Calculated properties

Calculations on GaSb (space group I-4m2) with MACE-MPA-0 (machine-learned potential) yield a V/N of 24.0 Å³ per atom.
With vdW-DF-cx, we obtain for monoclinic PdNiGe2 (space group P2_1/m) a V/N of 14.9 Å³ per atom.
Calculations on Ge3SiO8 (space group R-3) (-1.2% biaxial strain in the (0001) plane) with PBEsol yield a V/N of 8.2 Å³ per atom.
Calculations on trigonal CuIr3Ni2 (space group P3m1) with PBEsol yield a V/N of 12.7 Å³ per atom.
With MACE-MPA-0 (machine-learned potential), we obtain for Ba2AlTaO6 (space group P4/mmm) a V/N of 13.4 Å³ per atom.
Calculations on PtNiGe (space group Pm) with SevenNet-0 (machine-learned potential) yield a V/N of 14.3 Å³ per atom.
With PBEsol, we obtain for rhombohedral Na3Fe3PdO8 (space group R-3m) (remark: not the ground state; doubtful: the cells may be in different spin or electronic states, so their differences needn't come from the stated change) a V/N of 11.3 Å³ per atom.
Calculations on monoclinic SbFeO2F2 (space group C2/c) (at a pressure of 8 GPa) with PET-OMat-S (machine-learned potential) yield a V/N of 12.4 Å³ per atom. Measurements on SbFeO2F2 (C2/c) at ambient pressure find a volume of 13.15 Å³/atom (293 K, diffraction).
With SevenNet-l3i5 (machine-learned potential), we obtain for Na2S (space group P63/mmc) a V/N of 20.8 Å³ per atom. Measurements on Na2S (Fm-3m) find a volume of 23.39 Å³/atom (diffraction).
Calculations on orthorhombic W2MoN3 (space group Amm2) (-1.5% (010) biaxial strain) with BLYP yield a V/N of 10.5 Å³ per atom.
Calculations on GeSi5C6 (space group P3m1) with GFN1-xTB (tight binding) yield a V/N of 11.4 Å³ per atom.
With LDA, we obtain for trigonal ScYAl2O6 (space group P-3m1) (at a pressure of 5 GPa) a V/N of 10.4 Å³ per atom.
With LDA, we obtain for orthorhombic Si5C7 (space group Amm2) (at a pressure of 0.5 GPa) a V/N of 12.1 Å³ per atom.
Calculations on cubic Rh2Bi (space group Fm-3m) with MACE-MPA-0 (machine-learned potential) yield a V/N of 19.8 Å³ per atom.
Calculations on hexagonal TaNbN2 (space group P-6m2) with PBE+rVV10L yield a V/N of 10.7 Å³ per atom.
Calculations on InGa4As5 (space group R3m) (at 8 GPa) with PET-OMat-S (machine-learned potential) yield a V/N of 22.4 Å³ per atom.